Calculated properties

ordered InSe0.25S0.75 (Pm)
functional: PBEsol
average volume per atom: 23.7 Å3/atom

Ti2PtPdSi4 (Pm), uniaxially strained by +2% along [010], zero transverse strain
functional: r²SCAN
average nearest-neighbor distance ⟨dNN⟩: 2.443 Å
shortest Ti–neighbor distance in the first coordination shell: 2.435 Å
longest Ti bond length in the first coordination shell: 2.864 Å

Pt3NiSi4 (Pm), under biaxial strain of +2% in the (001) plane
functional: LAK
theoretical energy band gap: 0.00 eV

Al2AsBi (P3m1)
functional: PBE
bulk modulus B: 49 GPa

CdZnSn2O6 (R3)
functional: r²SCAN
theoretical energy band gap: 1.93 eV

PbSnZnS3 (I4mm)
functional: PBE
remark: doubtful: it includes the strain energy of another functional's geometry
enthalpy of formation: -0.44 eV per atom

alpha-chromia, under biaxial strain of +1% in the (10-10) plane
functional: r²SCAN+rVV10
theoretical direct gap Eg,dir: 2.506 eV
observed: Cr2O3 (corundum, R-3c): smallest direct gap 3.2 eV (film, 300 K, UV-Vis-IR absorption)

Sr2CaWO6 (P21/c)
functional: TPSS
theoretical direct gap Eg,dir: 3.340 eV
observed: optical gap 3.6 eV (at room temperature, from the onset of optical absorption)

TiAl3-type TaGa3
functional: PET-MAD-S 1.6 (machine-learned potential)
average volume per atom: 15.5 Å3/atom
observed: volume 16.05 Å³/atom (diffraction)

FeYAsS (P4/nmm), moments aligned ferromagnetically
functional: PBE
theoretical energy band gap: 0.00 eV

WMoS3Se (P3m1), 2 GPa
functional: LDA
average volume per atom: 17.0 Å3/atom

MnPtNi2 (R-3m)
functional: PBEsol
remark: not the ground state
density of states within about 0.2 eV of the Fermi energy: 1.493 states/eV per atom
⟨vF⟩: 2.410 10⁵ m/s
spin polarization P close to the Fermi level: -1.76 %
largest local magnetic moment (spin contribution): 2.800 Bohr magnetons

rutile tungsten dioxide (P42/mnm)
functional: PBE
density of states within about 0.2 eV of the Fermi energy: 0.297 states/eV per atom

YGaAl4N6 (Cm), under biaxial strain of +1% in the (001) plane
functional: PET-OMat-S (machine-learned potential)
average volume per atom: 12.1 Å3/atom

Ni2PI (P-6m2)
functional: PBE
remark: without LO-TO splitting
maximum zone-center phonon frequency (no LO-TO splitting): 299 cm-1

Pb2WMoO8 (I-4), under biaxial strain of +3% in the (100) plane
functional: PET-OMat-S (machine-learned potential)
average volume per atom: 16.1 Å3/atom

Ti2PN (P4/mmm), 9 GPa
functional: PBE
density of states within about 0.2 eV of the Fermi energy: 0.542 states/eV per atom
⟨vF⟩: 5.385 10⁵ m/s

ordered CdTe0.75Se0.25 (P-43m), under biaxial strain of -1% in the (111) plane
functional: PBE
strain energy Es: 1.753 meV per atom
mean biaxial stress (tension positive): -0.695 GPa

wurtzite boron arsenide, under biaxial strain of +1.2% in the (0001) plane
functional: GFN1-xTB (tight binding)
average volume per atom: 13.4 Å3/atom
observed: unstrained BAs (F-43m): volume 13.63 Å³/atom (diffraction)

ordered BeSe0.75S1.25 (P1)
functional: r²SCAN
average volume per atom: 19.2 Å3/atom

Mg2Gd3Ni6 (Im-3m)
functional: PBE+U
largest local magnetic moment (spin contribution): 6.970 Bohr magnetons

InBP2 (P-4m2)
functional: LAK
average volume per atom: 18.4 Å3/atom

W2Si3C5 (I-4m2), under biaxial strain of -2% in the (001) plane
functional: r²SCAN
lattice strain Δd/d0 of the (001) planes: 1.805 %

W2TiVSe8 (Cmm2)
functional: r²SCAN
average volume per atom: 21.8 Å3/atom

Fe2Ni (I4/mmm)
functional: PBEsol
average volume per atom: 10.9 Å3/atom

Au3Hg2 (C2/m)
functional: PBEsol
density of states within about 0.2 eV of the Fermi energy: 0.275 states/eV per atom

ZrSnS4, sheet, +1% uniaxial strain in its plane, at right angles to a shortest lattice vector
functional: HSE06
theoretical direct gap Eg,dir: 1.739 eV

CsCl-type LaCd (Pm-3m)
functional: PBEsol
elastic stiffness constant C44: 36.50 GPa
Poisson's ratio (Voigt–Reuss–Hill average): 0.336

gold dioxide (Fmmm)
functional: LDA
average volume per atom: 14.0 Å3/atom

Pb2Nb2O7 (Fd-3m)
functional: PET-MAD-S 1.6 (machine-learned potential)
average volume per atom: 14.0 Å3/atom

Nb2Si4C5 (R-3m)
functional: r²SCAN+SOC
remark: doubtful: it includes the strain energy of another functional's geometry
enthalpy of formation: -0.11 eV per atom

C14 Laves phase NbFe2 (P63/mmc), +2.25% [0001]/[1-100] shear strain
functional: r²SCAN
net magnetic moment μ: 1.42 μB per atom